DFT results

DFT (PBE) run on Ba2 Ge5 Ni4 [Cmcm, orthorhombic] finished: largest local spin magnetic moment μ_spin = 0.000 Bohr magnetons
HSEsol run on SbFeO3 [P4mm] finished: largest local spin magnetic moment μ_spin = 4.068 Bohr magnetons
MS2 run on Br2 Mn1 [C2/m, monoclinic], -0.8% (001) biaxial strain finished: largest local spin magnetic moment μ_spin = 4.472 Bohr magnetons; vs lab value: unstrained Br2 Mn1 (trigonal, P-3m1): ordered moment = 5 μB (for Mn, 1.35 K)
r2SCAN meta-GGA run on K1 Mn1 O7 Ta2 [Pmc2₁, orthorhombic] finished: largest local spin magnetic moment μ_spin = 3.900 Bohr magnetons
PBE+U run on Ca3 Cr2 O6 [I4/mmm, tetragonal] finished: largest local spin magnetic moment μ_spin = 2.870 Bohr magnetons
DFT (PBE) run on Cr1 F12 Ir1 K6 [R-3m, rhombohedral], under an applied pressure of 4 GPa finished: largest local spin magnetic moment μ_spin = 2.795 Bohr magnetons
PW91+U run on NiCl2, sheet finished: largest local spin magnetic moment μ_spin = 1.716 Bohr magnetons
PBE+U run on Bi3 Fe4 La1 O12 [Pm, monoclinic] finished: largest local spin magnetic moment μ_spin = 4.220 Bohr magnetons
HSEsol run on As1 Ni1 S3, two-dimensional crystal, lattice fixed to that of NiPS₃ finished: largest local spin magnetic moment μ_spin = 1.338 Bohr magnetons
DFT-LDA run on rutile CoF₂, -0.8% (001) biaxial strain finished: largest local spin magnetic moment μ_spin = 2.641 Bohr magnetons; vs lab value: unstrained CoF2 (P42/mnm): ordered moment = 2.57 μB (for Co, at a low temperature)
PBE+U run on Mg6MnZnO8 [P4/mmm] finished: largest local spin magnetic moment μ_spin = 4.590 Bohr magnetons
PBE+U run on LiCuFeF6 [P42nm] finished: largest local spin magnetic moment μ_spin = 4.410 Bohr magnetons
DFT (PBE) run on B6 Fe1 Re13 [P3m1, trigonal] finished: largest local spin magnetic moment μ_spin = 1.210 Bohr magnetons
PBE+U run on O9 Sr3 V4 [C2, monoclinic] finished: largest local spin magnetic moment μ_spin = 1.890 Bohr magnetons
PBE+U run on Fe1 K2 O6 Se2 [R-3m, rhombohedral] finished: largest local spin magnetic moment μ_spin = 3.760 Bohr magnetons
revTPSS run on Li1 Mn1 O4 Sn1 [Pmc2₁, orthorhombic], AFM stacking of FM (001) layers finished: largest local spin magnetic moment μ_spin = 3.661 Bohr magnetons
PBE+U run on Fe1 Ga1 Mg2 O5 [Ima2, orthorhombic] finished: largest local spin magnetic moment μ_spin = 4.230 Bohr magnetons
DFT (PBEsol) run on CdCuO2 [Pmc21] finished: largest local spin magnetic moment μ_spin = 0.554 Bohr magnetons
r2SCAN meta-GGA run on F6 K1 Mn1 V1 [Imma, orthorhombic] finished: largest local spin magnetic moment μ_spin = 4.610 Bohr magnetons
DFT (PBE) run on MgMn3Se4 [P-4m2] finished: largest local spin magnetic moment μ_spin = 3.958 Bohr magnetons
PBE+U run on B2 Cr1 Mg3 O8 [Pc, monoclinic] finished: largest local spin magnetic moment μ_spin = 2.230 Bohr magnetons
LDA+U run on spinel MnRh₂O₄ finished: largest local spin magnetic moment μ_spin = 4.469 Bohr magnetons
optB88-vdW run on Bi1 Co1 O2 S1 [Pmm2, orthorhombic], under an applied pressure of 3 GPa finished: largest local spin magnetic moment μ_spin = 1.625 Bohr magnetons
DFT (PBEsol) run on AlVC2 [P3m1] finished: largest local spin magnetic moment μ_spin = 0.244 Bohr magnetons